Cs2PtTeSe in Imm2 was studied in r2SCAN+rVV10 shifted to the HSE06 gap, where its refractive index n along [100] at λ = 589 nm equals 3.18, its refractive index for 589 nm light polarised parallel to the b-axis equals 2.24 and its n (E ∥ c, λ = 589 nm) equals 2.67.

Pb₂(CN₂)Br₂ in #12 was studied in r2SCAN shifted to the HSE06 gap+SOC, where its index of refraction at 589 nm for light polarized 18° from the c-axis equals 2.32, its refractive index for 589 nm light polarised parallel to the b-axis equals 2.39 and its real part of the refractive index at 589 nm with the electric field 10° off the a axis equals 2.96.

Within r2SCAN+rVV10 shifted to the HSE06 gap, Ba₂Sr₂Bi₂S in #139 is found to have a refractive index at 589 nm (E ⊥ c) of 3.66 and a n (E ∥ c, λ = 589 nm) of 3.60.

LaIn₃S₆ in #11 was studied in r2SCAN shifted to the HSE06 gap, where its index of refraction at 589 nm for light polarized 52° from the c-axis equals 2.92, its refractive index for 589 nm light polarised parallel to the b-axis equals 2.98 and its real part of the refractive index at 589 nm with the electric field 29° off the a axis equals 3.10.

Within r2SCAN+U+rVV10 shifted to the HSE06 gap, CsLaCoCl₆ in #5 is found to have a n (E ∥ c, λ = 589 nm) of 1.66, a refractive index n along [100] at λ = 589 nm of 1.69 and a refractive index for 589 nm light polarised parallel to the b-axis of 1.69.

C₂₀H₁₃IO₂S in #2 was studied in r2SCAN+rVV10 shifted to the HSE06 gap, where its real part of the refractive index at 589 nm with the electric field 32° off the a axis equals 1.78, its index of refraction at 589 nm for light polarized 19° from the c-axis equals 2.00 and its refractive index at 589 nm in a direction 48° from the b axis equals 2.17.

K₂Ag₂PuSe₄ in #12 was studied in r2SCAN+rVV10 shifted to the HSE06 gap, where its real part of the refractive index at 589 nm with the electric field 4° off the a axis equals 2.41, its refractive index for 589 nm light polarised parallel to the b-axis equals 2.45 and its refractive index at 589 nm nearly normal to the ab plane equals 2.60.

Within r2SCAN shifted to the HSE06 gap, PrScO3 in Pnma is found to have a refractive index n along [100] at λ = 589 nm of 2.08, a refractive index for 589 nm light polarised parallel to the b-axis of 2.05 and a n (E ∥ c, λ = 589 nm) of 2.10. As measured, PrScO3 (Pnma) has a refractive index of 2.15 (film, at 400 nm, ellipsometry) and a refractive index of 2.2 (film, ellipsometry at 400 nm).

Within r2SCAN shifted to the HSE06 gap, CsRb₃Bi₂O₅ in #8 is found to have a real part of the refractive index at 589 nm with the electric field 5° off the a axis of 1.83, a refractive index at 589 nm nearly normal to the ab plane of 1.89 and a refractive index for 589 nm light polarised parallel to the b-axis of 1.91.

Within r2SCAN+U shifted to the HSE06 gap, geigerite (Mn₅(HAsO₄)₂(AsO₄)₂·10H₂O) is found to have an index of refraction at 589 nm for light polarized 34° from the c-axis of 1.64, a refractive index at 589 nm in a direction 39° from the b axis of 1.65 and a real part of the refractive index at 589 nm with the electric field 7° off the a axis of 1.68.

KAl(BH₄)₄ in #70 was studied in r2SCAN shifted to the HSE06 gap, where its refractive index n along [100] at λ = 589 nm equals 1.58, its refractive index for 589 nm light polarised parallel to the b-axis equals 1.54 and its n (E ∥ c, λ = 589 nm) equals 1.58.

ZnCoF₄ in #15 was studied in r2SCAN+U shifted to the HSE06 gap, where its refractive index for 589 nm light polarised parallel to the b-axis equals 1.58, its n (E ∥ c, λ = 589 nm) equals 1.59 and its refractive index along a* (λ = 589 nm) equals 1.59.

Cs2RbOsO4 in C2 was studied in r2SCAN shifted to the HSE06 gap, where its refractive index for 589 nm light polarised parallel to the b-axis equals 1.83, its index of refraction at 589 nm for light polarized 16° from the c-axis equals 2.06 and its real part of the refractive index at 589 nm with the electric field 60° off the a axis equals 2.09.

Pd(SO₄)₂ in #12 was studied in r2SCAN+rVV10 shifted to the HSE06 gap, where its refractive index for 589 nm light polarised parallel to the b-axis equals 1.74, its real part of the refractive index at 589 nm with the electric field 30° off the a axis equals 2.43 and its index of refraction at 589 nm for light polarized 41° from the c-axis equals 2.65.

Ba2MnPtO6 in P-3m1 was studied in r2SCAN+U shifted to the HSE06 gap, where its refractive index at 589 nm (E ⊥ c) equals 2.18 and its n (E ∥ c, λ = 589 nm) equals 2.50.

Within r2SCAN+rVV10 shifted to the HSE06 gap, ThS₃ in #63 is found to have a refractive index n along [100] at λ = 589 nm of 2.63, a refractive index for 589 nm light polarised parallel to the b-axis of 2.38 and a n (E ∥ c, λ = 589 nm) of 2.52.

Within r2SCAN shifted to the HSE06 gap, Cs₃Tl(SeO₃)₂ in #164 is found to have a refractive index at 589 nm (E ⊥ c) of 1.87 and a n (E ∥ c, λ = 589 nm) of 1.77.

ScCoH₃ in #63 was studied in r2SCAN shifted to the HSE06 gap, where its refractive index n along [100] at λ = 589 nm equals 5.89, its refractive index for 589 nm light polarised parallel to the b-axis equals 4.48 and its n (E ∥ c, λ = 589 nm) equals 4.42.

(NH₄)₃Fe(PO₃F)₂F₂ in #11 was studied in r2SCAN+U+rVV10 shifted to the HSE06 gap, where its refractive index at 589 nm normal to the ab plane equals 1.56, its refractive index n along [100] at λ = 589 nm equals 1.58 and its refractive index for 589 nm light polarised parallel to the b-axis equals 1.60.

Within r2SCAN shifted to the HSE06 gap, Na₂Al₂O(BO₃)₂ in #163 is found to have a refractive index at 589 nm (E ⊥ c) of 1.56 and a n (E ∥ c, λ = 589 nm) of 1.50.

Within r2SCAN+rVV10 shifted to the HSE06 gap, Ca4AsNTe in Cmcm is found to have a refractive index n along [100] at λ = 589 nm of 2.94, a refractive index for 589 nm light polarised parallel to the b-axis of 2.83 and a n (E ∥ c, λ = 589 nm) of 2.93.

Sr₂Bi₄Ti₅O₁₈ in #1 was studied in r2SCAN shifted to the HSE06 gap, where its index of refraction at 589 nm for light polarized 38° from the c-axis equals 2.34, its refractive index at 589 nm in a direction 29° from the b axis equals 2.34 and its real part of the refractive index at 589 nm with the electric field 14° off the a axis equals 2.39.

C₁₁H₁₃N₃O₈ in #2 was studied in r2SCAN+rVV10 shifted to the HSE06 gap, where its index of refraction at 589 nm for light polarized 24° from the c-axis equals 1.50, its real part of the refractive index at 589 nm with the electric field 55° off the a axis equals 1.73 and its refractive index at 589 nm in a direction 40° from the b axis equals 1.79.

Within r2SCAN shifted to the HSE06 gap, RbTl(SH)₂ in #87 is found to have a refractive index at 589 nm (E ⊥ c) of 2.30 and a n (E ∥ c, λ = 589 nm) of 2.26.

Within r2SCAN shifted to the HSE06 gap, phase Pi (Al₃Si₂O₇(OH)₃) is found to have a real part of the refractive index at 589 nm with the electric field 42° off the a axis of 1.63, a real part of the refractive index at 589 nm with the electric field 52° off the a axis of 1.65 and a refractive index at 589 nm in a direction 30° from the b axis of 1.66.

Within r2SCAN+rVV10 shifted to the HSE06 gap, C₁₂H₁₆Br₄CuN₂ in #2 is found to have an index of refraction at 589 nm for light polarized 13° from the c-axis of 1.76, a real part of the refractive index at 589 nm with the electric field 10° off the a axis of 1.86 and a refractive index at 589 nm in a direction 27° from the b axis of 1.95.

Within r2SCAN+rVV10 shifted to the HSE06 gap, Rb₃Bi₂Br₉ in #14 is found to have an index of refraction at 589 nm for light polarized 42° from the c-axis of 2.11, a real part of the refractive index at 589 nm with the electric field 41° off the a axis of 2.12 and a refractive index for 589 nm light polarised parallel to the b-axis of 2.13.

KCaPO₄ in #62 was studied in r2SCAN shifted to the HSE06 gap, where its refractive index n along [100] at λ = 589 nm equals 1.67, its refractive index for 589 nm light polarised parallel to the b-axis equals 1.65 and its n (E ∥ c, λ = 589 nm) equals 1.66.

Within r2SCAN shifted to the HSE06 gap, M'-lutetium tantalate in #13 is found to have an index of refraction at 589 nm for light polarized 14° from the c-axis of 2.06, a refractive index for 589 nm light polarised parallel to the b-axis of 2.07 and a real part of the refractive index at 589 nm with the electric field 20° off the a axis of 2.17.

TiSnF₆ in #15 was studied in r2SCAN shifted to the HSE06 gap, where its refractive index for 589 nm light polarised parallel to the b-axis equals 1.75, its index of refraction at 589 nm for light polarized 41° from the c-axis equals 1.75 and its real part of the refractive index at 589 nm with the electric field 27° off the a axis equals 1.79.

Within r2SCAN shifted to the HSE06 gap, SrMgSi₂P₄ in #82 is found to have a refractive index at 589 nm (E ⊥ c) of 3.56 and a n (E ∥ c, λ = 589 nm) of 3.29.

Within r2SCAN+rVV10 shifted to the HSE06 gap, LiBeGaCl₄ in #11 is found to have a real part of the refractive index at 589 nm with the electric field 6° off the a axis of 1.88, a refractive index for 589 nm light polarised parallel to the b-axis of 1.90 and a refractive index at 589 nm nearly normal to the ab plane of 1.94.